Simulation summary

| crystal | space group | case | expt. | theory | remark | result |
|---|---|---|---|---|---|---|
| ordered In0.375Ga0.5Al0.125As | Pm, No. 6 | -1% biaxial strain in the (001) plane | - | PBE | - | d_max from In to its first coordination shell 2.666 Å; (001) out-of-plane strain 0.618 % |
| CSi3 | P3m1, No. 156 | - | - | r²SCAN | - | near-Fermi-level density of states (DOS, window half-width ≈ 0.2 eV) 0.220 states/eV per atom; ⟨v_F⟩ 5.591 10⁵ m/s |
| Fe3InO6 | R3, No. 146 | +1.5% biaxial strain in the (0001) plane | - | PBEsol | - | lattice parameter along the a axis 5.211 Å; unit-cell edge length c 13.62 Å; ρ 5.884 g/cm^3; average nearest-neighbor distance 1.962 Å; minimum first-shell distance around Fe 1.939 Å; d_max from Fe to its first coordination shell 2.148 Å |
| TiSiC2 | P3m1, No. 156 | at 12 GPa | - | PBEsol | - | m_e* 0.87 m_e |
| lithium calcium orthosilicate (Li2CaSiO4) | P3121, No. 152 | - | Li2CaSiO4 (I-42m): volume 10.33 Å³/atom (diffraction) | PBEsol | - | V/N 10.6 Å3/atom |
| B4N3Sb | Pmm2 | - | - | LDA | - | near-Fermi-level density of states (DOS, window half-width ≈ 0.2 eV) 0.292 states/eV per atom |
| AlNiPt | P3m1, No. 156 | - | - | PBE | - | ab-plane ρ × λ 7.081 10⁻¹⁶ Ω m²; c-axis resistivity scaling figure of merit (ρ_0λ) 15.30 10⁻¹⁶ Ω m² |
| Hg3Na | Pm-3m, No. 221 | - | - | PET-OMAD-S (machine-learned potential) | without LO-TO splitting | highest Γ-point phonon frequency 149 cm⁻¹ |
| IrLaCa2O6 | R-3, No. 148 | - | - | MACE-MPA-0 (machine-learned potential) | without LO-TO splitting | highest Γ-point phonon frequency 639 cm⁻¹ |
| Ru2Ir2Cu3Al7 | P4mm | -1.2% biaxial strain in the (100) plane | - | PBE | - | near-Fermi-level density of states (DOS, window half-width ≈ 0.4 eV) 0.291 states/eV per atom; mean in-plane normal stress in the tension-positive convention -3.296 GPa |
| ordered ScIn0.5Al0.5O3 | R3, No. 146 | - | - | SevenNet-0 (machine-learned potential) | - | formation energy per atom -2.90 eV atom⁻¹ |
| Pb2CGe | Pmn21, No. 31 | - | - | PBE+D3 | - | near-Fermi-level density of states (DOS, window half-width ≈ 0.2 eV) 0.150 states/eV per atom |